{"compound": "AgCuCdGeSe2S2", "space_group": "C2", "method": "PET-OMAD-S+D3(BJ) (machine-learned potential)", "compression modulus [GPa]": 70}
{"compound": "Mg4 S3 Te1", "space_group": "P-43m", "method": "vdW-DF3-opt2", "compression modulus [GPa]": 50}
{"compound": "Zr3VIn2C2", "space_group": "P3m1", "method": "GGA-PBEsol", "elastic modulus C33 [GPa]": 240.6, "elastic modulus C44 [GPa]": 86.04, "Poisson's ratio ν_H in the Hill approximation": 0.223, "longitudinal sound velocity v_l (polycrystalline) [km s⁻¹]": 5.929, "aggregate shear-wave velocity V_S [km s⁻¹]": 3.539, "Debye temperature (elastic) [K]": 456.4}
{"compound": "Cs2NaAuO", "space_group": "P4/mmm", "method": "SevenNet-l3i5+D3(BJ) (machine-learned potential)", "average volume per atom [Å^3/atom]": 32}
{"compound": "Hf2 Ru1 Ti2", "space_group": "R-3m", "system": "on the lattice of Ti2Nb2Ru", "method": "GGA-PBEsol", "N(E) within ~0.2 eV of E_F [states/eV per atom]": 0.920}
{"compound": "Al2 Co3 Cu1", "space_group": "P4mm", "system": "-1.5% biaxial strain in the (001) plane", "method": "GGA-PBEsol", "strain along the (001) plane normal [%]": 2.267}
{"compound": "Al1 Au1 Li1 Sc1", "space_group": "F-43m", "method": "LDA", "formation energy [eV/atom]": -0.7}
{"compound": "La3YS6", "space_group": "P3m1", "system": "-1% biaxial strain in the (11-20) plane", "method": "GAM", "average volume per atom [Å^3/atom]": 27}
{"compound": "ZnInGe", "space_group": "P4/nmm", "method": "HSE", "elastic modulus C11 [GPa]": 49.91, "elastic modulus C12 [GPa]": 42.82, "elastic modulus C13 [GPa]": 62.36, "elastic modulus C33 [GPa]": 50.97, "elastic modulus C44 [GPa]": -21.08}
{"compound": "cadmium sulphide", "space_group": "P3121", "method": "r²SCAN", "lowest ω_opt(Γ) (< 0 if imaginary) [cm⁻¹]": 31.78}
{"compound": "L12 VIr3", "system": "on the lattice of TiIr3", "method": "r²SCAN", "computed band gap E_g [eV]": 0.0}
{"compound": "Hg3S2Se", "space_group": "R3m", "method": "SOGGA11-X", "computed smallest direct gap [eV]": 1.685}
{"compound": "Cu3In4", "space_group": "Cmmm", "method": "r²SCAN", "ρ_calc [g/cm^3]": 8.287, "mean NN distance [Å]": 2.761, "cell length a [Å]": 6.461, "b-axis length [Å]": 9.026, "lattice parameter c [Å]": 4.466, "mean Cu-site bond distance (CN = 12) [Å]": 2.907}
{"compound": "F6 Mn1 Pt1", "space_group": "R-3", "system": "+3% uniaxial strain along [11-20]", "method": "HSE", "cell length a [Å]": 5.381, "lattice parameter c [Å]": 13.83, "ρ_calc [g/cm^3]": 5.171, "mean NN distance [Å]": 1.955, "shortest center-to-vertex distance in the Pt coordination polyhedron [Å]": 1.934, "largest Pt–ligand distance in the first coordination shell [Å]": 1.935, "experiment": "unstrained F6 Mn1 Pt1 (LiSbF6 type, R-3): a = 5.09, c = 14.23 Å (powder), density 5.64 g/cm³ (powder)"}
{"compound": "sodium peroxide", "space_group": "C2/m", "method": "HISS", "computed smallest direct gap [eV]": 5.176}
{"compound": "Au1 In1 Ti1", "space_group": "F-43m", "method": "GGA-PBEsol", "average volume per atom [Å^3/atom]": 20}
{"compound": "Ga2Se5", "space_group": "I4/m", "method": "rSCAN", "computed smallest direct gap [eV]": 1.949}
{"compound": "Mg1 S3 Te1 Zn3", "space_group": "P3m1", "method": "r2SCAN+rVV10", "m_e* [m_e]": 0.20}
{"compound": "Mg1 S2 Se1 Zn2", "space_group": "P3m1", "system": "+1% biaxial strain in the (0001) plane", "method": "PET-OMat-S (machine-learned potential)", "total energy per atom referenced to zero strain [meV atom⁻¹]": 1.615, "half-trace of the in-plane stress tensor (compression negative) [GPa]": 1.143}
{"compound": "In3GaTeS3", "space_group": "Pm", "system": "+0.5% biaxial strain in the (001) plane", "method": "LDA", "remark": "doubtful: it relaxed to a cell whose proportions differ from the given one's by over 8%", "computed band gap E_g [eV]": 0.6}
{"compound": "Ag3 Pt1 Sc4", "space_group": "P4/mmm", "method": "GGA-PBEsol", "remark": "without LO-TO splitting", "highest Γ-point phonon frequency [cm⁻¹]": 253}
{"compound": "calcium thioaluminate", "space_group": "I422", "method": "r²SCAN", "compression modulus [GPa]": 44}
{"compound": "C3 Nb1 Ta1 V1", "space_group": "P-3m1", "method": "GGA-PBEsol", "average volume per atom [Å^3/atom]": 10}
{"compound": "Ga4 S1 Se5", "space_group": "Cm", "method": "PET-MAD-S 1.6 (machine-learned potential)", "compression modulus [GPa]": 23}
{"compound": "L12 Ni3Pd", "method": "MGGAC", "N(E) within ~0.2 eV of E_F [states/eV per atom]": 1.177, "spin polarisation near the Fermi level [%]": -78.79, "max. atomic spin moment m_s [μ_B]": 0.846}
{"compound": "cristobalite-type aluminium phosphate", "space_group": "I-4", "system": "-3% biaxial strain in the (001) plane", "method": "HSE06+BSE", "ground-state direct-exciton binding energy [eV]": 1.518, "RI at 589 nm (incl. excitons)": 1.563, "experiment": "unstrained AlPO4 (berlinite, hexagonal, P3121): refractive index 1.529 (at 589 nm)"}
{"compound": "Au1 I4 Rb5", "space_group": "I4/mmm", "system": "+1% biaxial strain in the (001) plane", "method": "GGA-PBEsol", "remark": "without LO-TO splitting", "highest Γ-point phonon frequency [cm⁻¹]": 91}
{"compound": "CrSnO4", "space_group": "P213", "method": "HSE", "computed band gap E_g [eV]": 3.0}
{"compound": "Al1 As2 B4 P3", "space_group": "R3m", "system": "at 1.5 GPa", "method": "r²SCAN", "average volume per atom [Å^3/atom]": 14}
{"compound": "Zr2PtNiGe2", "space_group": "R3m", "method": "SCAN+rVV10", "formation energy [eV/atom]": -1.1}
{"compound": "S5 Se1 Zn6", "space_group": "P-62m", "method": "LDA", "average volume per atom [Å^3/atom]": 16}
{"compound": "ferrous sulfide", "space_group": "P4/nmm", "method": "vdW-DF-cx", "average volume per atom [Å^3/atom]": 15, "experiment": "volume 17.03 Å³/atom (298 K, diffraction)"}